Computed values

Q: What does PBE0 give for orthorhombic CdCu2GeS4 (r²SCAN-relaxed geometry)?
A: The calculated least direct gap is 2.34 eV.
When CdCu2GeS4 (Pmn21) is measured, the band gap is 2.05 eV (orthorhombic).

Task: estimate the revPBE result for hexagonal PbSe2Ta (P-6m2).
Answer: volume 26 Å³ per atom
Experimentally, it has a volume of 23.96 Å³/atom (diffraction).

Q: What does optB86b-vdW give for hcp Mg (P6_3/mmc)?
A: The lattice constant a is 3.174 Å and the lattice constant c is 5.212 Å.
Experiment gives it a = 3.203, c = 5.196 Å (hcp).

Q: What does HSEsol give for cubic AlSb (remark: of the electrons alone, at long wavelengths)?
A: The refractive index is 3.16 and the birefringence is 0.000.
Measurements on AlSb (F-43m) find a refractive index of 3.4 (zincblende, at 785 nm).